{"compound": "WMoSe₃Te", "space_group": "P3m1, #156", "method": "B3LYP", "theoretical widest gap near the Fermi level [eV]": 1.530, "theoretical gap between filled and empty levels [eV]": 1.530}
{"compound": "Cd6SSe2Te3", "space_group": "P3m1", "method": "HSE06@PBE", "theoretical widest gap near the Fermi level [eV]": 0.863, "theoretical gap between filled and empty levels [eV]": 0.863}
{"compound": "Hf₃S₅Te", "system": "neutral Hf-site vacancy (6-fold site) in a sheet, calculated in a cell of 27 atoms", "method": "r2SCAN+rVV10", "theoretical widest gap near the Fermi level [eV]": 1.126, "theoretical gap between filled and empty levels [eV]": 1.126}
{"compound": "Sc₃Zn₂InO₈ (scandium zinc indium oxide)", "space_group": "Cm, #8", "system": "neutral Zn-site vacancy (site 1 of 2), calculated in a cell of 28 atoms", "method": "PBE0", "theoretical widest gap near the Fermi level [eV]": 2.528, "theoretical gap between filled and empty levels [eV]": 2.067, "net spin moment of the cell [μB]": 2, "largest spin moment on one atom [μB]": 0.606}
{"compound": "AuBr", "space_group": "Fddd", "system": "Te substituting for Br, under +2% of biaxial strain in the (110) plane, 1 in 16", "method": "PBEsol", "theoretical widest gap near the Fermi level [eV]": 1.355, "theoretical gap between filled and empty levels [eV]": 0.498}
{"compound": "ZnHfSb₂ (zinc hafnium antimonide)", "space_group": "R3m, #160", "system": "neutral Cu in an interstitial position, calculated in a cell of 28 atoms", "method": "PBE0", "theoretical widest gap near the Fermi level [eV]": 1.312, "theoretical gap between filled and empty levels [eV]": 1.312, "largest spin moment on one atom [μB]": 0.299}
{"compound": "ordered W₀.₇₅Mo₀.₂₅S₂", "space_group": "Pmm2, #25", "method": "r2SCAN+D3(BJ)", "theoretical widest gap near the Fermi level [eV]": 1.022, "theoretical gap between filled and empty levels [eV]": 1.022, "expt.": "W0.75Mo0.25S2 (alloy, P63/mmc): optical gap = 1.9 eV (1 layer, reflectance contrast at room temperature)"}
{"compound": "ordered Ga₀.₅Al₀.₅Sb", "space_group": "R3m, #160", "system": "Zn dopant on a Ga site, with 14.3% zinc", "method": "PBE", "theoretical widest gap near the Fermi level [eV]": 0.276, "theoretical gap between filled and empty levels [eV]": 0.000}
{"compound": "InGa2AlP4", "space_group": "Amm2", "system": "neutral P-on-In antisite, 32-atom cell", "method": "HSE06", "theoretical widest gap near the Fermi level [eV]": 1.039, "theoretical gap between filled and empty levels [eV]": 0.533}
{"compound": "ordered Si₀.₅Ge₀.₅O₂", "space_group": "Cmmm, #65", "system": "Sb dopant on a Ge site, 1 out of 4", "method": "revTPSS", "theoretical widest gap near the Fermi level [eV]": 1.700, "theoretical gap between filled and empty levels [eV]": 0.000}
{"compound": "In6GaAlN8", "space_group": "P3m1", "method": "LDA", "theoretical widest gap near the Fermi level [eV]": 0.436, "theoretical gap between filled and empty levels [eV]": 0.436}
{"compound": "sulvanite Cu3NbS4", "space_group": "P-43m", "system": "Cl substituting for S, 25% Cl", "method": "PBEsol", "theoretical widest gap near the Fermi level [eV]": 0.695, "theoretical gap between filled and empty levels [eV]": 0.000}
{"compound": "3R-zinc indium sulfide", "system": "neutral S-site vacancy (next to 3 In and 1 Zn), calculated in a cell of 28 atoms", "method": "rev-vdW-DF2", "theoretical widest gap near the Fermi level [eV]": 0.681, "theoretical gap between filled and empty levels [eV]": 0.681, "expt.": "ZnIn2S4 (R3m): optical gap = 2.99 eV (from a fit that assumes a direct allowed transition, at 91 K, by optical absorption, on a single crystal)"}
{"compound": "tetragonal perovskite lead titanate", "system": "(001) biaxial strain, ε_∥ = +2%", "method": "B3LYP", "theoretical widest gap near the Fermi level [eV]": 3.280, "theoretical gap between filled and empty levels [eV]": 3.280}
{"compound": "ZrSSe", "space_group": "Imma, #74", "system": "neutral Se-site vacancy, calculated in a cell of 24 atoms", "method": "LDA", "theoretical widest gap near the Fermi level [eV]": 0.496, "theoretical gap between filled and empty levels [eV]": 0.000, "expt.": "undoped ZrSSe (alloy, P-3m1): band gap = 1.32 eV (optical absorption)"}
{"compound": "ilmenite-type magnesium metagermanate", "space_group": "R3̄, #148", "system": "Ag dopant on a Mg site, 1 out of 8", "method": "r²SCAN", "theoretical widest gap near the Fermi level [eV]": 2.920, "theoretical gap between filled and empty levels [eV]": 0.000, "expt.": "undoped MgGeO3 (Pbca): optical gap = 5.68 eV (polycrystal, 295 K, diffuse reflectance)"}
{"compound": "HfSSe", "system": "neutral S vacancy in a sheet, under +2.4% of biaxial strain in its plane, 36-atom cell", "method": "PBE", "remark": "doubtful: the moment doesn't fit the electron count, so bands are partly filled on this k-mesh", "theoretical widest gap near the Fermi level [eV]": 1.244, "theoretical gap between filled and empty levels [eV]": 0.000}
{"compound": "ordered MoS₁.₂₅Se₀.₇₅", "space_group": "P3m1, #156", "system": "Bi dopant on a S site (site 5 of 5), 1 out of 15", "method": "r2SCANh", "remark": "doubtful: the moment doesn't fit the electron count, so bands are partly filled on this k-mesh", "theoretical widest gap near the Fermi level [eV]": 0.566, "theoretical gap between filled and empty levels [eV]": 0.000, "net spin moment of the cell [μB]": 0.778, "largest spin moment on one atom [μB]": 0.122}
{"compound": "ordered InP₀.₂₅Sb₀.₇₅", "space_group": "Pmm2, #25", "system": "neutral Sb-site vacancy (site 2 of 2), calculated in a cell of 32 atoms", "method": "PBEsol", "theoretical widest gap near the Fermi level [eV]": 0.311, "theoretical gap between filled and empty levels [eV]": 0.000}
{"compound": "ZrPtGe (zirconium platinum germanide)", "space_group": "F4̄3m, #216", "system": "Ag dopant on a Pt site, 1 out of 8", "method": "HSE06", "theoretical widest gap near the Fermi level [eV]": 1.309, "theoretical gap between filled and empty levels [eV]": 0.000}
{"compound": "GeSi7", "space_group": "Pm", "system": "neutral Ge vacancy, 32-atom cell", "method": "LDA", "theoretical widest gap near the Fermi level [eV]": 0.397, "theoretical gap between filled and empty levels [eV]": 0.000}
{"compound": "CdZn₅S₆ (cadmium zinc sulfide)", "space_group": "P3m1, #156", "method": "HSE06", "theoretical widest gap near the Fermi level [eV]": 2.663, "theoretical gap between filled and empty levels [eV]": 2.663}
{"compound": "Pb2ScNbO6", "space_group": "Amm2", "system": "neutral Pb vacancy, 30-atom cell", "method": "PBE", "theoretical widest gap near the Fermi level [eV]": 1.729, "theoretical gap between filled and empty levels [eV]": 0.622, "expt.": "undoped Pb2ScNbO6 (alloy, Pm-3m): band gap = 3.2 eV (optical absorption edge)"}
{"compound": "ZnO (zinc oxide)", "space_group": "Immm, #71", "system": "(110) biaxial strain, ε_∥ = -1%", "method": "PBE0@PBE", "theoretical widest gap near the Fermi level [eV]": 3.177, "theoretical gap between filled and empty levels [eV]": 3.177, "expt.": "unstrained ZnO (adamantine, P63mc): band gap = 3.3 eV (300 K)"}